SSe₃SnZr [#156] (pressurized to 1.5 GPa) was studied in r2SCAN+D3(BJ) (remark: without LO-TO splitting), where its highest zone-center phonon equals 316 cm-1. Within PBEsol, arsenopyrite-type IrN₂ ([010] axis strained uniaxially by -1.2%) (remark: without LO-TO splitting) is found to have a highest zone-center phonon of 888 cm-1. B₂Cr₃V [#42] ([001] axis strained uniaxially by +0.8%) was studied in LDA, where its volume equals 9 Å³/atom. Mg₃Se₄Zn [#65] was studied in PBEsol (remark: without LO-TO splitting), where its highest zone-center phonon equals 318 cm-1. When O3Sb2 (Fd-3m) is measured, the volume is 17.10 Å³/atom (diffraction). Within Hartree-Fock, O₃Sb₂ [#159] is found to have a volume of 22 Å³/atom. Within optB88-vdW, F₃Ti [#221] is found to have a density of states within about 0.2 eV of the Fermi level of 0.559 states/eV per atom, a mean Fermi velocity of 2.566 10⁵ m/s, a spin polarisation near the Fermi level of 99.78 % and a largest spin moment on one atom of 0.908 μB. A15 PtV₃ [#223] was studied in WC, where its density of states within about 0.2 eV of the Fermi level equals 1.457 states/eV per atom. When CuInS2 (I-42d) is measured, the volume is 21.20 Å³/atom (diffraction). Within PBEsol, CuInS2 [C2/m] is found to have a volume of 22 Å³/atom. Within r²SCAN, InSe₂Y [#160] is found to have a density of 5.207 g/cm³, a mean distance to the nearest neighbour of 2.963 Å, a lattice constant a of 4.121 Å, a lattice constant c of 23.53 Å and a mean distance from the Y site to its 6 nearest neighbours of 2.875 Å. Cd₃PbSSe₂Te [#8] was studied in PBEsol, where its static dielectric constant equals 14. S₆TiZr [#6] was studied in HSE06+D3(BJ), where its calculated band gap equals 1.4 eV. Experiment gives LuVO4 (I41/amd) a volume of 12.80 Å³/atom (298 K, diffraction). Within SevenNet-0 (machine-learned potential), scheelite-type LuVO4 [I41/a] is found to have a volume of 12 Å³/atom. Within r²SCAN, Al₇As₂P₂Sb₃ [#119] is found to have a formation energy of -0.5 eV/atom. Ir4Ni [R-3m] (-2% biaxial strain in the (0001) plane) was studied in PET-OMat-S (machine-learned potential), where its energy relative to the unstrained cell equals 24.98 meV/atom and its mean in-plane stress, positive in tension equals -15.10 GPa. S₂Se₃TeZn₆ [#1] ([001] axis strained uniaxially by +1.5%) was studied in r²SCAN, where its lattice constant a equals 6.882 Å, its lattice constant b equals 6.914 Å, its lattice constant c equals 7.021 Å, its density equals 5.016 g/cm³, its mean distance to the nearest neighbour equals 2.397 Å and its shortest distance from Te to its first shell of neighbours equals 2.593 Å. Within r²SCAN, B2 CuTi (in the TiRu lattice) is found to have a mean distance to the nearest neighbour of 2.656 Å and a mean distance from the Cu site to its 8 nearest neighbours of 2.656 Å.